First-principles data

Formula; Space group; Case; Method; Remark; Result; expt.
L10 IrMn; P4/mmm; -1.2% biaxial strain in the (110) plane; SevenNet-l3i5 (machine-learned potential); -; "energy relative to the unstrained cell 3.910 meV/atom; mean in-plane stress, positive in tension -4.200 GPa"; -
Li2Fe2PAs; P4mm; -2.25% uniaxial strain along [001], other dimensions held; PBEsol; -; density of states within about 0.2 eV of the Fermi level 0.564 states/eV per atom; -
Sb2S2Te; I4/mmm; -; PET-OMat-S (machine-learned potential); without LO-TO splitting; highest zone-center phonon frequency 267 cm⁻¹; -
ceria (CeO2); Fm-3m; -; PBE; -; lowest optical phonon at the zone centre (negative if imaginary) 260.4 cm⁻¹; -
zinc-blende GaP; F-43m; -1% biaxial strain in the (110) plane; PBEsol; -; volume 20 Å³ per atom; unstrained GaP (F-43m): volume 20.24 Å³/atom (diffraction)
Sn2PbSeTe2; P3m1; -; SevenNet-0 (machine-learned potential); -; volume 32 Å³ per atom; -
HfSeTe; P3m1; -; LDA; -; "density of states within about 0.2 eV of the Fermi level 0.222 states/eV per atom; mean Fermi velocity 4.341 10⁵ m/s"; -
Zr5Al2C3; R-3m; -; SevenNet-l3i5 (machine-learned potential); without LO-TO splitting; highest zone-center phonon frequency 594 cm⁻¹; -
Ag2Ni3SbO8; R-3m; at 4 GPa; PBEsol; -; volume 11 Å³ per atom; -
CsCl-type LiAg; Pm-3m; -; LDA; without LO-TO splitting; highest zone-center phonon frequency 356 cm⁻¹; -
TiSi3O8; R3m; -; SevenNet-l3i5 (machine-learned potential); -; volume 19 Å³ per atom; -
Sr2ZrTiO6; Fm-3m; -; PBE; -; calculated smallest direct gap 2.426 eV; -